Computed values

PdGaO2(11-20) slab (#166), thickness t = 5.9 Å
functional: DFT (r2SCAN)
theoretical lowest direct bandgap: 0.329 eV

Pb3CdSnS5(11-20) slab (#160), thickness t = 8.2 Å
functional: DFT (r2SCAN)
theoretical lowest direct bandgap: 1.714 eV

CdCl2-type magnesium dichloride
functional: evGW0@PBEsol
theoretical lowest direct bandgap: 8.362 eV
measured: band gap 9.2 eV

Ta2SnO6(110) slab (#12), thickness t = 10.6 Å
functional: HISS+SOC
remark: doubtful: the cells may differ in a second way, such as a distortion that only some of them made, so their differences needn't come from the stated change
theoretical lowest direct bandgap: 4.152 eV

BaTiS4(001) slab (#15), thickness t = 8.3 Å
functional: DFT-PBEsol
theoretical lowest direct bandgap: 1.238 eV

Ca2SnS4(100) slab (#55), thickness t = 14.1 Å
functional: hybrid DFT (HSE06)
theoretical lowest direct bandgap: 1.758 eV

NaCuC2(110) slab (#123), thickness t = 13.1 Å
functional: HISS
theoretical lowest direct bandgap: 2.759 eV

alpha-PbO2-type magnesium fluoride(010) slab, thickness t = 8.3 Å
functional: sX-LDA
theoretical lowest direct bandgap: 8.795 eV
measured: bulk MgF2 (P42/mnm): optical gap 11.8 eV (single crystal, approximate one-photon absorption edge)

ceria (CeO2) (Fm-3m), (111) surface, 15.6 Å film
functional: hybrid DFT (HSE06)
theoretical lowest direct bandgap: 3.670 eV
measured: bulk CeO2 (cubic fluorite, Fm-3m): smallest direct gap 3.27 eV (powder, UV-vis absorption)

K2MgH3F(001) slab (#71), thickness t = 13.3 Å
functional: DFT (r2SCAN)
remark: doubtful
theoretical lowest direct bandgap: 3.863 eV

ordered Cd0.4Hg0.4Zn0.2Se(100) slab (#119), thickness t = 8.5 Å
functional: hybrid DFT (HSE06)
theoretical lowest direct bandgap: 1.637 eV

LuHOSe(100) slab (#11), thickness t = 5.1 Å
functional: DFT-PBEsol
theoretical lowest direct bandgap: 2.553 eV